{"formula": "Ti-Nb-Cu compound TiNbCu₄", "sg": "F4̄3m, no. 216", "case": "+3% biaxial strain parallel to (001), zero out-of-plane strain", "xc": "LDA", "mean distance to the closest neighbouring atom [Å]": 2.551, "minimum distance from Ti to its nearest neighbors [Å]": 2.811, "maximum first-shell bond length around titanium [Å]": 2.981}
{"formula": "rocksalt LaS", "sg": "Fm3̄m, no. 225", "xc": "PBEsol", "crystal density [g/cc]": 5.811, "mean distance to the closest neighbouring atom [Å]": 2.902, "a-axis lattice constant [Å]": 5.803, "mean bond length between the La site and its 6 nearest neighbours [Å]": 2.902, "expt.": "density = 5.75 g/cm³ (293 K), a = 5.854 Å (cubic)"}
{"formula": "BaSrTi2O6", "sg": "Amm2", "xc": "MACE-MPA-0 (machine-learned potential)", "mean atomic volume [A^3/atom]": 12.9}
{"formula": "Ag₂MnGeS₄", "sg": "I4̄2m, no. 121", "xc": "PET-OMat-S (machine-learned potential)", "remark": "not the ground state", "wavenumber of the lowest-lying optical phonon at the Brillouin zone centre (negative if imaginary) [cm^-1]": -60.95}
{"formula": "Ba2CaCl6", "sg": "I4/mmm", "xc": "PBE", "a-axis lattice constant [Å]": 5.259, "lattice parameter c [Å]": 20.04, "crystal density [g/cc]": 3.161, "mean distance to the closest neighbouring atom [Å]": 2.871}
{"formula": "SiGe", "sg": "R-3m", "case": "+1.5% biaxial strain in the (0001) plane, other dimensions held", "xc": "PBEsol", "mean distance to the closest neighbouring atom [Å]": 2.418, "minimum distance from Ge to its nearest neighbors [Å]": 2.419, "maximum first-shell bond length around germanium [Å]": 2.454}
{"formula": "Al₃V₃N₈ (aluminum vanadium nitride)", "sg": "P6̄, no. 174", "xc": "PBEsol", "remark": "doubtful", "mean density of states in a window of roughly ±0.4 eV centred on E_F [states/eV per atom]": 0.159}
{"formula": "Mg₂ZnCl₆ (magnesium zinc chloride)", "sg": "C2/m, no. 12", "xc": "MACE-MPA-0+D3(BJ) (machine-learned potential)", "Hill-averaged shear modulus G_H [GPa]": 17.55, "E_Hill [GPa]": 44.23, "polycrystalline Poisson's ratio ν (Hill average)": 0.260}
{"formula": "Sr₂PdO₃ (strontium palladium oxide)", "sg": "Immm, no. 71", "case": "uniaxial [001] strain of +2%, laterally clamped", "xc": "r²SCAN", "calculated minimum vertical band gap [eV]": 0.914}
{"formula": "GeS", "sg": "R3m, no. 160", "xc": "r2SCAN+rVV10", "remark": "without LO-TO splitting", "ω_max(Γ) [cm^-1]": 234}
{"formula": "ferruccite (NaBF₄)", "case": "(100) plane strained biaxially by +0.5%", "xc": "PBEsol", "mean atomic volume [A^3/atom]": 12.1, "expt.": "unstrained NaBF4 (Cmcm): volume = 12.11 Å³/atom (diffraction)"}
{"formula": "HfTiO₄ (hafnium titanium oxide)", "sg": "P4̄m2, no. 115", "xc": "PBE", "mean atomic volume [A^3/atom]": 10.7}
{"formula": "bct Si", "sg": "I4/mmm, no. 139", "xc": "PBEsol", "wavenumber of the lowest-lying optical phonon at the Brillouin zone centre (negative if imaginary) [cm^-1]": 133.1}
{"formula": "Fe2PBr", "sg": "R-3m", "xc": "PBEsol", "Fermi-surface average of v_F [10⁵ m/s]": 1.440, "largest on-site spin moment [μB]": 0.996}
{"formula": "WS₂ (tungsten sulfide)", "case": "two-dimensional crystal, biaxial in-plane strain ε = +0.8%", "xc": "WC", "ionization energy [eV]": 5.79}
{"formula": "CdHgSe2", "sg": "Pmn21", "xc": "MACE-MPA-0+D3(BJ) (machine-learned potential)", "wavenumber of the lowest-lying optical phonon at the Brillouin zone centre (negative if imaginary) [cm^-1]": 12.96}